r2SCAN meta-GGA predicts that TlUO3 (Pm-3m, No. 221) has a bulk elastic modulus of 148 GPa.
r²SCAN+U gives low-temperature tetragonal La2CoO4 a bulk elastic modulus of 131 GPa.
r2SCAN meta-GGA predicts that BiCrO3 (C2/c) has a bulk elastic modulus of 142 GPa.
r²SCAN+U gives Mg4Co3Al2Sn3O16 (Cm) a bulk elastic modulus of 136 GPa.
r2SCAN meta-GGA gives Co3Ni (Pm-3m, No. 221) a bulk elastic modulus of 213 GPa.
r2SCAN meta-GGA gives FeNbTe3 (P2_1/m, No. 11) a bulk elastic modulus of 20 GPa.
r²SCAN+rVV10 predicts that TiTa6Mo5 (P4/mmm, No. 123) has a bulk elastic modulus of 225 GPa.
r2SCAN meta-GGA gives Zr2Pd2Au (I4/mmm, No. 139) a bulk elastic modulus of 155 GPa.
r²SCAN+rVV10 gives BaZnBi2 (I4/mmm, No. 139) a bulk elastic modulus of 39 GPa.
r2SCAN meta-GGA gives Zr5In4Al (P4/mmm) a bulk elastic modulus of 102 GPa.
r²SCAN+rVV10 gives Y5Al (C2/m) a bulk elastic modulus of 45 GPa.
r2SCAN meta-GGA gives AgMg2InTe4 (I-42m, No. 121) a bulk elastic modulus of 39 GPa.
r2SCAN meta-GGA gives ScFe4Ga4Al4 (I4/mmm, No. 139) a bulk elastic modulus of 107 GPa.
r²SCAN+rVV10 predicts that CsZnScTe3 (Cmcm, No. 63) has a bulk elastic modulus of 25 GPa.
r2SCAN meta-GGA gives TbNi6Ge4 (P-6m2, No. 187) a bulk elastic modulus of 165 GPa.
r2SCAN meta-GGA gives Y2CO (R-3m, No. 166) a bulk elastic modulus of 139 GPa.
r²SCAN+U gives Mg3V4(PO4)6 (P-1, No. 2) a bulk elastic modulus of 131 GPa.
r²SCAN+rVV10 predicts that Tl2BeSnTe4 (I-42m, No. 121) has a bulk elastic modulus of 29 GPa.
r2SCAN meta-GGA predicts that WB4 (P6_3/mmc, No. 194) has a bulk elastic modulus of 305 GPa. In experiments on WB4 (hexagonal hP10, P63/mmc), the bulk modulus is 262.5 GPa (single crystal, 295 K, single-crystal X-ray diffraction under pressure to 54 GPa).
r2SCAN meta-GGA gives CsSmO2 (P63/mmc) a bulk elastic modulus of 81 GPa.
r2SCAN meta-GGA predicts that La2NiZn (Amm2, No. 38) has a bulk elastic modulus of 42 GPa.
r2SCAN meta-GGA predicts that Li2GeTe3 (Cmc21) has a bulk elastic modulus of 23 GPa.
r2SCAN meta-GGA predicts that OsSb4 (C2/m, No. 12) has a bulk elastic modulus of 91 GPa.
r2SCAN meta-GGA gives CeSc2S4 (Cmcm, No. 63) a bulk elastic modulus of 82 GPa.